Computed values

According to DFT (r2SCAN), HfSnS4 (Cmmm) (-2.4% biaxial strain parallel to (001)) has a N(E) within ~0.2 eV of EF of 0.051 states/eV per atom, a total energy per atom referenced to zero strain of 11.27 meV/atom and a mean biaxial stress (tension positive) of -3.283 GPa.
According to GLLB-SC, a 2D sheet of Mo4S6TeSe (isotropic in-plane strain of -1.5%) has a computed Eg (direct) of 2.334 eV.
According to BLYP, MgSnN2 (R3m) (on the lattice of MgGeN2) (remark: doubtful: the gap is so narrow that the bands may be crossed or inverted) has a computed bandgap of 0.09 eV. Experimentally, unstrained MgSnN2 (alloy, Fm-3m) has a band gap of 2.3 eV.
According to DFT (PBEsol), CoNi3Si8 (Pmmm) has a cell parameter a of 3.793 angstrom, a lattice parameter b of 5.341 angstrom, a c-axis lattice parameter of 7.583 angstrom, a theoretical density of 4.969 g/cc and an average nearest-neighbor distance of 2.304 angstrom.
According to SCAN, YGa3InN5 (Imm2) has a direction-averaged hole mass mh (harmonic mean) of 0.536 m_e.
At the DFT (PBE) level, SnSi5C3Ge3 (P3m1) (+1% [0001] uniaxial strain) shows an average lateral strain of -0.162 %.
According to DFT (PBE), SrHfO3 (Amm2) (at 10 gigapascals) (remark: doubtful: it includes the strain energy of another functional's geometry) has an enthalpy difference with respect to the R3m structure of -0.040 meV/atom.
According to DFT (PBEsol), a 2D sheet of ordered MoS0.5Se1.5 has a cell parameter a of 3.236 angstrom, a lattice parameter b of 5.600 angstrom, an average nearest-neighbor distance of 2.453 angstrom and a thickness excluding van der Waals radii of 3.381 angstrom.
At the DFT (PBEsol) level, PbSi3C2Ge2 (Cm) ((001) plane strained biaxially by +1%, remaining dimensions unchanged) shows an average nearest-neighbor distance of 2.106 angstrom, a minimum first-shell distance around Si of 1.847 angstrom and a maximum first-shell Si–neighbour separation r_max of 1.960 angstrom.
According to DFT (LDA), InGaNAs (R3m) (at 4 gigapascals) has a N(E) within ~0.2 eV of EF of 0.106 states/eV per atom.
According to rev-vdW-DF2, TaSiCSn (R3m) has a formation energy of 0.39 eV per atom.
At the DFT (PBE) level, W2MoN3 (Immm) shows a N(E) within ~0.2 eV of EF of 0.614 states/eV per atom.